compound, space group, case, expt., functional, remark, result
ordered WZrSe3.5Te0.5, #156, -, -, PET-OMAD-S (machine-learned potential), doubtful: it includes the strain energy of another functional's geometry, enthalpy of formation -0.79 eV/atom
MoTe2, -, "atomically thin sheet, uniaxial strain εyy = +1.5%, y in-plane and ⊥ shortest lattice vector", -, DFT (r2SCAN), -, E(ε) − E(0) 2.061 meV per atom; uniaxial membrane stress (negative in compression) 1.183 N/m
ZrTa2Ge3, #164, -, -, MACE-MPA-0 (machine-learned potential), -, enthalpy of formation -0.23 eV/atom
ordered Ge0.5Si0.5O2, #187, at 4 gigapascals, -, PBE0, -, calculated smallest direct gap 7.264 eV
GeSb2Te4, -, atomically thin sheet, -, WC, doubtful, EA 4.19 eV
YScSi2O7, C2, -1% uniaxial strain along [100], -, DFT (PBEsol), -, calculated energy gap 4.71 eV
BAl2P2As, Imm2, -, -, DFT (PBEsol), -, static dielectric constant 11.4
ordered W0.5Mo0.5Se0.75Te1.25, #6, shear strain of +1.12% between the [100] and [010] directions, -, PBE+D3(BJ), -, mean distance to the closest neighbouring atom 2.655 Å; shortest Mo nearest-neighbour distance 2.518 Å; distance from molybdenum to the furthest atom in its first coordination sphere 2.849 Å
Sc2AlY3N6, P2/m, -, -, DFT (r2SCAN), -, calculated smallest direct gap 0.634 eV
ZrSi6C7, #160, -, -, DFT (PBEsol), -, calculated energy gap 0.83 eV
GeSi2O6, #5, +2.4% [001] uniaxial strain, -, DFT (PBEsol), -, calculated energy gap 4.65 eV
RuNiCo2, #123, -, -, WC, doubtful: it includes the strain energy of another functional's geometry, enthalpy of formation 0.15 eV/atom
ordered InGa0.5Al0.5O3, #187, under biaxial strain of -2.25% in the (0001) plane, -, DFT (PBEsol), -, cell parameter a 3.215 Å; c 12.20 Å; density 6.422 g cm⁻³; mean distance to the closest neighbouring atom 1.952 Å; shortest Al nearest-neighbour distance 1.856 Å; distance from aluminum to the furthest atom in its first coordination sphere 1.894 Å
MgLu2Al, #225, -, -, DFT (LDA), -, calculated energy gap 0.00 eV
TaNbO5, #6, "+3% equibiaxial strain in (001), other strain components zero", -, DFT (PBEsol), doubtful, electron effective mass 0.46 m0
SnSSe, #156, under biaxial strain of -0.8% in the (0001) plane, -, SevenNet-0+D3(BJ) (machine-learned potential), -, cell volume per atom 23.4 Å³ per atom
Bi3SbTe6, -, "atomically thin sheet, biaxial strain ε∥ = +3.2%", -, DFT (r2SCAN), doubtful, hole effective mass (harmonic mean over directions) 0.674 m0
ordered W0.75Mo0.25S3, #75, -, -, DFT (PBEsol), -, density 4.464 g cm⁻³; mean distance to the closest neighbouring atom 2.185 Å; cell parameter a 5.782 Å; c 11.48 Å; average distance from the S site to its first coordination shell 2.256 Å
Ba5Fe2RuO10, #139, -, -, PBE+U, -, largest atomic spin magnetic moment 4.130 Bohr magnetons
Pb2TiSnO6, #123, -, -, MACE-MPA-0 (machine-learned potential), without LO-TO splitting, highest Γ-point phonon frequency 704 cm^-1
CsAu, Pm-3m, "-2.25% uniaxial strain along [111], other dimensions held", -, PET-OMAD-S (machine-learned potential), -, "E(ε) − E(0) 1.834 meV per atom; uniaxial stress (+ tensile, − compressive) -0.755 GPa"
PbGeSiO6, P2, -, -, SCAN, -, electron effective mass 0.66 m0
L10 FePd, P4/mmm, spins ferromagnetic, "FePd (P4/mmm): ordered moment = 3.01 μB (for Fe, extrapolated from room temperature to 0 K, by neutron diffraction)", r2SCAN+rVV10, -, average DOS within approximately ±0.4 eV of the Fermi level 0.605 states/eV per atom; degree of spin polarisation around EF -58.95 %; largest atomic spin magnetic moment 3.177 Bohr magnetons
ordered Mg0.25Cd0.5Hg0.25Te, #8, +2.4% [001] uniaxial strain, -, PBE+D3(BJ), -, hole effective mass (harmonic mean over directions) 0.178 m0
zinc-blende HgSe, F-43m, on the lattice of CdSe, unstrained HgSe (F-43m): highest zone-centre phonon = 132 cm⁻¹ (far-infrared reflectivity), DFT (PBEsol), without LO-TO splitting, highest Γ-point phonon frequency 131 cm^-1
In3Sn2, #69, -, -, DFT (PBEsol), -, average DOS within approximately ±0.2 eV of the Fermi level 0.508 states/eV per atom
Cs2TiCl6, #225, at 4.5 gigapascals, -, DFT (PBE), without LO-TO splitting, highest Γ-point phonon frequency 333 cm^-1
PtPdFe2, #99, -, -, PET-OMat-S (machine-learned potential), without LO-TO splitting, highest Γ-point phonon frequency 252 cm^-1
Mg2CdZn3O6, R3, +2.4% uniaxial strain along [0001], -, HSE03, -, calculated smallest direct gap 2.639 eV
BaTiO3, #221, with the lattice vectors of PbTiO3, "unstrained BaTiO3 (Pm-3m): band gap = 3.41 eV (thermal gap from high-temperature equilibrium conductivity (above 600 C), conductivity minimum vs PO2)", GW (G₀W₀@PBE), -, calculated energy gap 3.18 eV
Ga3Al3N5As, #8, under biaxial strain of +2% in the (001) plane, -, DFT (PBE), -, cell parameter a 12.57 Å; lattice parameter b 3.364 Å; c 7.767 Å; density 4.577 g cm⁻³; mean distance to the closest neighbouring atom 1.999 Å; shortest Ga nearest-neighbour distance 1.980 Å
ZnSiN2, #160, at 10 gigapascals, -, DFT (PBEsol), -, cell volume per atom 9.9 Å³ per atom